DFT results

## FePtNi6 (Fm-3m)
DFT (PBE) results
volume: 11.7 Å³ per atom

## Mg<sub>2</sub>SnGeN<sub>4</sub> (Pc), +1% biaxial strain in the (001) plane
PET-OMat-S (machine-learned potential) results
volume: 13.4 Å³ per atom

## Au<sub>2</sub>Te<sub>2</sub>Se, 2D sheet
DFT (PBEsol) results
remark: doubtful
density of states within about 0.2 eV of the Fermi level: 0.529 states/eV per atom

## geikielite (MgTiO3) (R-3), at 2.5 GPa
DFT (PBE) results
volume: 10.5 Å³ per atom
experimental value: MgTiO3 (R-3) at ambient pressure: volume = 10.25 Å³/atom (diffraction)

## Nb<sub>3</sub>Si<sub>3</sub>C<sub>4</sub>Ge<sub>2</sub> (P3m1), at 20 GPa
DFT (PBE) results
density of states within about 0.4 eV of the Fermi level: 0.399 states/eV per atom

## PtCo<sub>2</sub>Ni (P3m1), -2.4% uniaxial strain along [1-100]
DFT-LDA results
density of states within about 0.2 eV of the Fermi level: 0.893 states/eV per atom
mean Fermi velocity: 3.546 10⁵ m/s
spin polarisation near the Fermi level: -57.56 %
largest spin moment on one atom: 1.713 μB

## ZnAl (Pm-3m)
PET-MAD-S 1.6 (machine-learned potential) results
energy of formation: 0.14 eV per atom

## Sc<sub>4</sub>PdGe<sub>8</sub> (Pmm2), at 5 GPa
DFT (PBEsol) results
density of states within about 0.4 eV of the Fermi level: 0.369 states/eV per atom

## CsMnP (P4/nmm), spins ferromagnetic
PW91 results
density of states within about 0.4 eV of the Fermi level: 0.821 states/eV per atom
spin polarisation near the Fermi level: -46.37 %
largest spin moment on one atom: 1.617 μB
experimental value: CsMnP (P4/nmm): ordered moment = 3.55 μB (powder, for Mn, 5 K, neutron diffraction)

## TaSiC2 (R3m)
vdW-DF-cx results
energy of formation: 0.06 eV per atom

## Ga2YBN4 (Cm)
DFT (PBEsol) results
calculated smallest direct gap: 1.507 eV

## B2 WMo, started as CsCl type
r2SCAN meta-GGA results
density of states within about 0.2 eV of the Fermi level: 0.485 states/eV per atom

## KNa3Ga6 (I4mm), +1.5% biaxial strain in the (001) plane
PET-MAD-S 1.6 (machine-learned potential) results
volume: 24.7 Å³ per atom

## TiO2 (P3121), +1.6% uniaxial strain along [1-100]
DFT (PBEsol) results
mean transverse strain: -0.599 %

## Co<sub>3</sub>PtSi<sub>4</sub> (R3), +1.12% shear strain between [11-20] and [0001]
DFT (PBE) results
density of states within about 0.2 eV of the Fermi level: 0.431 states/eV per atom
energy relative to the unstrained cell: 0.362 meV/atom
shear stress: 0.861 GPa

## ScLuS3 (R-3c)
DFT (PBE) results
volume: 23.6 Å³ per atom

## YLuAl2O6 (I-42m)
HSE06@PBE results
calculated band gap: 5.68 eV

## MnS (P63/mmc)
DFT-LDA results
remark: doubtful
density of states within about 0.2 eV of the Fermi level: 0.046 states/eV per atom

## nitratine (NaNO<sub>3</sub>) (R-3c), +0.75% biaxial strain in the (11-20) plane
DFT (PBE) results
volume: 13.2 Å³ per atom
experimental value: unstrained NaNO3 (R-3c): volume = 12.48 Å³/atom (293 K, diffraction)

## Ga<sub>2</sub>Al<sub>2</sub>SbAs<sub>3</sub> (Fmm2), at 2 GPa
HSE06@PBE results
calculated band gap: 1.34 eV

## fcc Ru
DFT (PBE) results
volume: 14.0 Å³ per atom
experimental value: Ru (P63/mmc): volume = 13.57 Å³/atom (diffraction)

## ReMoO<sub>6</sub> (P2<sub>1</sub>/m)
LDA+U results
density of states within about 0.4 eV of the Fermi level: 0.230 states/eV per atom

## ScNbPSe<sub>2</sub> (R3m)
DFT-LDA results
calculated band gap: 0.00 eV

## LiTaO3 (Pnma)
r2SCAN meta-GGA results
lattice constant a: 5.084 Å
lattice constant b: 8.464 Å
lattice constant c: 4.710 Å
density: 7.730 g/cm³
mean distance to the nearest neighbour: 1.921 Å
experimental value: LiTaO3 (trigonal, R3c): density = 7.45 g/cm³ (single crystal, 298 K)